monoclinic Hf3Zr3CN5 in Cm, uniaxial [100] strain of +1%
functional: GGA-PBE
volume: 12 Å³/atom

orthorhombic BaPbPI in Pmm2
functional: PET-OMAD-S (machine-learned potential)
lowest optical phonon at the zone centre (negative if imaginary): -38.46 cm⁻¹

monoclinic Ga2AlInAsBi3 in Cm, uniaxial [010] strain of +1%
functional: GGA-PBEsol
longest distance from Al to its first shell of neighbours: 2.834 Å
mean transverse strain: -0.314 %

Mo3AlC2 MAX phase, +2.4% (0001) biaxial strain
functional: LDA
density of states within about 0.4 eV of the Fermi level: 0.699 states/eV per atom
energy relative to the unstrained cell: 16.03 meV/atom
mean in-plane stress, positive in tension: 8.611 GPa

MgGaScO4 in Imma, on the lattice of MgGaAlO4
functional: LDA
hole mass (harmonic mean over directions): 1.108 m_e

rhombohedral MoCoSi4 in R-3m
functional: GGA-PBE
remark: doubtful: it includes the strain energy of another functional's geometry
energy of formation: -0.2 eV/atom

orthorhombic K2AgVSe4 in Fddd, -2% (001) biaxial strain
functional: SevenNet-0 (machine-learned potential)
energy relative to the unstrained cell: 2.358 meV/atom
mean in-plane stress, positive in tension: -0.647 GPa

orthorhombic PbBiFeTiO6 in Imm2
functional: GGA-PBEsol
volume: 13 Å³/atom

hexagonal PbHgSe2 in P-6m2
functional: r²SCAN
remark: doubtful: it includes the strain energy of another functional's geometry
energy of formation: -0.2 eV/atom

tetragonal In2GaAs3 in I-4m2
functional: LDA
lattice constant a: 4.163 Å
lattice constant c: 17.75 Å
density: 5.660 g/cm³
mean distance to the nearest neighbour: 2.532 Å

monoclinic Cd2Mg3Se2Te3 in Cm
functional: SevenNet-l3i5 (machine-learned potential)
volume: 32 Å³/atom

rhombohedral PbSiCSn in R3m
functional: r2SCAN+rVV10
density of states within about 0.2 eV of the Fermi level: 0.338 states/eV per atom
mean Fermi velocity: 8.545 10⁵ m/s

monoclinic B2NAs in C2/m
functional: rVV10
lattice constant a: 13.14 Å
lattice constant b: 2.663 Å
lattice constant c: 5.376 Å
density: 4.061 g/cm³
mean distance to the nearest neighbour: 1.641 Å
β of the conventional cell: 106.0 °

tetragonal CaMnSe3 in I4/m
functional: GGA-PBE
remark: not the ground state
energy of formation: -0.9 eV/atom

RbBaI3 in Pnma
functional: RPBE
remark: doubtful
hole mass (harmonic mean over directions): 0.969 m_e

cubic Li3BIn in Pm-3m, lattice fixed to that of Sc3BIn
functional: WC
density of states within about 0.2 eV of the Fermi level: 0.715 states/eV per atom

GeSb2S4, 2D form
functional: MS2
calculated smallest direct gap: 0.455 eV

tetragonal Na4SSe in P4/mmm, -1% (001) biaxial strain
functional: GGA-PBEsol
remark: doubtful
hole mass (harmonic mean over directions): 0.823 m_e

HfSiO4 in P2
functional: r²SCAN
remark: without LO-TO splitting
top optical phonon: 1095 cm-1
expt.: HfSiO4 (I41/amd): highest zone-centre phonon = 1022 cm⁻¹ (powder, Raman spectroscopy)

cubic Fe in Fm-3m
functional: GGA-PBEsol
remark: doubtful
elastic constant C12: 220.6 GPa
largest spin moment on one atom: 0.416 μB
Poisson's ratio (Hill average): 0.238
longitudinal speed of sound in a polycrystal: 7.656 km/s
expt.: Fe (Im-3m): longitudinal speed of sound = 5960 m/s (298 K, Armco iron); Fe (bcc, Im-3m): Poisson's ratio = 0.291; Fe (γ, Fm-3m): ordered moment = 0.7 μB (for Fe, neutron diffraction)

PNbS4 in I-4
functional: PBE+D3(BJ)
energy of formation: -0.4 eV/atom

orthorhombic BaSrZr2O6 in Amm2, +1.2% (001) biaxial strain
functional: GGA-PBEsol
energy relative to the unstrained cell: 3.595 meV/atom
mean in-plane stress, positive in tension: 3.513 GPa

AgAuTe in Cmcm
functional: GGA-PBE
energy of formation: 0.0 eV/atom

orthorhombic TaVS5 in Pmm2, [100]–[010] shear strain: +0.75%
functional: PBE+D3(BJ)
density of states within about 0.2 eV of the Fermi level: 0.268 states/eV per atom
energy relative to the unstrained cell: 0.079 meV/atom
shear stress: 0.146 GPa